First-principles data

GaSbBr6, nanosheet, ε_biax = +3% in plane by DFT (PBE) → ionization energy 6.85 eV
rhombohedral MoS2, -1% (0001) biaxial strain by DFT (PBE) → mean electron effective mass 0.57 m_e; vs expt.: MoS2 (P63/mmc): electron mass = 0.85 m_e (approximate, electron-doped surface layer, density of order 1e13 cm-2, ARPES)
BiCs3 (space group Fm-3m, No. 225) by HSE06 hybrid DFT → computed band gap 0.97 eV; vs expt.: band gap = 0.55 eV (β)
cubic Laves phase Al2La (space group Fd-3m, No. 227), at 4.5 GPa by DFT (PBEsol) → density of states within about 0.2 eV of the Fermi level 0.598 states/eV per atom
Ni2PtCo3Fe2 (space group Pmmm, No. 47), -3% (001) biaxial strain, out-of-plane dimension fixed by DFT (PBEsol) → mean distance to the nearest neighbour 2.423 Å, shortest distance from Ni to its first shell of neighbours 2.422 Å, longest distance from Ni to its first shell of neighbours 2.514 Å
BiAuSe2 (space group P3m1, No. 156) by r2SCAN meta-GGA → density of states within about 0.2 eV of the Fermi level 0.238 states/eV per atom, mean Fermi velocity 4.341 10⁵ m/s
Ni4CoSi10 (space group I4/m, No. 87), sheared by +3% between the [001] and [100] axes by DFT (PBEsol) → computed band gap 0.00 eV
Hf3SiO8 (space group Immm, No. 71), uniaxial strain ∥ [010]: -0.8% by SevenNet-0 (machine-learned potential) → energy relative to the unstrained cell 0.893 meV/atom, uniaxial stress, positive in tension -3.127 GPa
Se (space group C2/m) by LAK (remark: doubtful: it includes the strain energy of another functional's geometry) → energy relative to the P3121 structure 303.9 meV/atom
wurtzite AlN (space group P6_3mc, No. 186), +3.6% (0001) biaxial strain, out-of-plane dimension fixed by PBE+D4 (remark: without LO-TO splitting) → highest zone-center phonon frequency 682 cm-1; vs expt.: AlN (F-43m): highest zone-centre phonon = 646 cm⁻¹ (film, infrared spectroscopic ellipsometry)
ordered BaZr0.5Ti0.5O3 (space group Fm-3m, No. 225), +1% (001) biaxial strain by HSE03 → computed smallest direct gap 3.590 eV
GaScO3 (space group R3c), on the lattice of GaAlO3 by DFT (PBEsol) → lowest optical phonon at the zone centre (negative if imaginary) 209.3 cm⁻¹, mean electronic relative permittivity 4.463, long-wavelength refractive index (mean over directions) 2.113, birefringence (extraordinary less ordinary index) -0.056